Computed values

- Bi₃Sc₅ [Pnma]: r2SCAN (remark: the magnetic order is undecided) maximum local moment m_max 0.32 μB, spontaneous magnetization 0.08 T, magnitude of the spin polarisation P at the Fermi energy 10 %, energy gain of the FM state over the most stable alternative spin configuration 2 meV per magnetic atom
- CuInMg₂Se₄ [I4̄2m]: r2SCAN modulus of rigidity 20 GPa, Young's modulus E 53 GPa
- MgZn2Se3 [Cmc21]: HSE06 ΔEf -1.05 eV/atom
- LiO₅V₂ [Pmn2₁]: r2SCAN+U modulus of rigidity 31 GPa, Young's modulus E 79 GPa
- Al2SnO5 [Cmcm]: AFQMC on the volume (with the RPA's size correction) auxiliary-field QMC bulk modulus B 184 GPa, V_AFQMC 10.94 Å³ per atom, AFQMC volume correction 0.0 %
- MgIn2Se2S2 [R-3m]: AFQMC on cohesion (against r2SCAN+rVV10) AFQMC correction to the cohesive energy -0.06 eV/atom
- Li₂Mo₃S₄ [P1]: HSE06 theoretical band gap 2.13 eV
- Suzuki-type Cl₈MgNa₆: r2SCAN ΔEf -2.12 eV/atom
- marcasite FeS2 [Pnnm], (110) surface, no spin: r2SCAN (remark: may be polar) specific surface energy 1.46 J m-2
- MgVO3 [Cmcm], (110) surface: r2SCAN specific surface energy 1.00 J m-2
- LiO₂Sc [I4₁/amd]: r2SCAN mass density 3.44 g/cc, energy relative to competing phases -68 meV/atom, cohesive energy Ec 6.06 eV/atom
- BiMnO₅V [P1̄]: r2SCAN+U B0 54 GPa
- CaMgS₂ [R3̄m]: r2SCAN+rVV10 modulus of rigidity 47 GPa, Young's modulus E 115 GPa
- Ge₂Se₃ [P2₁/c], start: HSE06: derived from G0W0@HSE06 G₀W₀ quasiparticle gap opening relative to HSE06 0.33 eV
- LaMoN3 [C2/c]: G0W0@r2SCAN theoretical difference between the direct and fundamental G0W0 band gaps without excitonic effects 0.04 eV
- RhY₃ [Pnma]: r2SCAN ΔEf -0.52 eV/atom
- Li2MoO4 [R-3]: r2SCAN+U ΔEf -2.24 eV/atom [experimental value: formation enthalpy = -1521 kJ/mol (hexagonal)]
- layered CoLiO₂ [R3̄m]: r2SCAN ΔEf -1.75 eV/atom [experimental value: formation enthalpy = -679.6 kJ/mol (powder, 300 K)]
- IrO₆Sr₄ [R3̄c]: r2SCAN theoretical direct band gap 0.21 eV
- zinc blende CdS [F4̄3m]: r2SCAN atomic volume 25.4 Å³ per atom [experimental value: volume = 24.81 Å³/atom (diffraction)]
- Ti3Al5 [Pmmm], (112) surface: r2SCAN specific surface energy 1.65 J m-2
- Ga₂Mn₃O₈ [C2/m]: r2SCAN mass density 4.88 g/cc, energy relative to competing phases 19 meV/atom, cohesive energy Ec 4.98 eV/atom
- CuBeGaSe3 [Cc], reaction: uptake_O2: the RPA on a reaction (on r2SCAN's orbitals) energy released by reactive uptake of O₂ in the random-phase approximation 8.37 eV per molecule
- GaNb₃O₉ [C2/c]: HSE06 theoretical direct band gap 5.06 eV, bandgap calculated with spin–orbit coupling (SOC) 4.92 eV
- ZrNbGa [P63/mmc], (11-20) surface: r2SCAN E_vac − EF 4.33 eV
- Ba₅Mn₅O₁₄ [Ama2]: r2SCAN atomic volume 13.6 Å³ per atom
- GeO₆Ti₂ [Ibam]: r2SCAN+U mass density 2.79 g/cc, energy relative to competing phases 130 meV/atom
- BeLi₂S₄Si [I4̄]: r2SCAN modulus of rigidity 29 GPa, Young's modulus E 73 GPa
- ordered MgTe₀.₂S₀.₈ [I4/mmm]: diffusion Monte Carlo on cohesion (with LDA's fixed nodes, against r2SCAN) DMC correction to E_coh -0.02 eV/atom
- N₃NaSi₂ [Cmc2₁]: r2SCAN+rVV10 B0 202 GPa
- Fe₉O₁₀ [P1̄]: spin-polarised G0W0@HSE06 (with PBEsol+U's spin-orbit coupling added) exchange splitting of the conduction band minimum from G0W0 on top of HSE06 including spin-orbit coupling 0.91 eV, G0W0(HSE06) quasiparticle gap including SOC 1.61 eV, offset of the lowest unoccupied d level above the conduction band edge from HSE06-based G₀W₀ including spin-orbit coupling 0.00 eV
- BaTaO3 [P63/mmc]: r2SCAN atomic volume 14.5 Å³ per atom